Calculated properties

Q: What does r2SCAN+rVV10 give for orthorhombic Na$_{2}$PbI$_{4}$ [Cmmm, No. 65]?
A: The V/N is 37.4 A^3/atom.

Measurements on Mo3Te4 (R-3) find a volume of 24.94 Å³/atom (293 K, diffraction).
Q: What does r2SCAN meta-GGA give for Mo3Te4 [R-3]?
A: The V/N is 26.4 A^3/atom.

Q: What does r2SCAN+U+rVV10 give for triclinic Mn$_{4}$NBr$_{5}$ [P-1, No. 2]?
A: The V/N is 22.1 A^3/atom.

Q: What does r2SCAN meta-GGA give for LiBaMg [P4122]?
A: The V/N is 35.0 A^3/atom.

Task: estimate the GGA-PBE result for LiSrP [P63/mmc].
Answer: V/N 22.3 A^3/atom

Task: estimate the r2SCAN+U result for orthorhombic vanadium antimonate (VSbO$_{4}$) [Cmcm, No. 63].
Answer: V/N 15.2 A^3/atom

Task: estimate the r2SCAN+rVV10 result for RbV3Sb5 [P6/mmm].
Answer: V/N 26.4 A^3/atom

Task: estimate the r2SCAN meta-GGA result for hexagonal TiOs$_{3}$SiB [P-62m, No. 189].
Answer: V/N 12.5 A^3/atom

Experimentally, CaAgSb (Pnma) has a volume of 24.75 Å³/atom (diffraction).
Task: estimate the r2SCAN meta-GGA result for CaAgSb [Pnma].
Answer: V/N 25.0 A^3/atom

Task: estimate the r2SCAN meta-GGA result for orthorhombic NaLiSi$_{3}$O$_{7}$ [C222$_{1}$, No. 20].
Answer: V/N 12.5 A^3/atom

Experimentally, MnH2SO5 (C2/c) has a volume of 10.59 Å³/atom (diffraction).
Task: estimate the r2SCAN+U result for MnSO4·H2O [C2].
Answer: V/N 12.1 A^3/atom

Q: What does r2SCAN+rVV10 give for monoclinic LaNi$_{2}$SbO$_{6}$ [C2/m, No. 12]?
A: The V/N is 13.3 A^3/atom.

Experiment gives TbN (Fm-3m) a volume of 15.01 Å³/atom (diffraction).
Q: What does r2SCAN meta-GGA give for rock-salt terbium mononitride?
A: The V/N is 15.0 A^3/atom.

Q: What does GGA-PBE give for cubic Hf$_{2}$Ir$_{6}$B [Fm-3m, No. 225]?
A: The V/N is 14.8 A^3/atom.

Q: What does PBE0 give for cubic calcium hexafluorozirconate?
A: The V/N is 19.5 A^3/atom.

Task: estimate the r2SCAN+U result for rhombohedral PbMnCl$_{6}$ [R-3, No. 148].
Answer: V/N 25.5 A^3/atom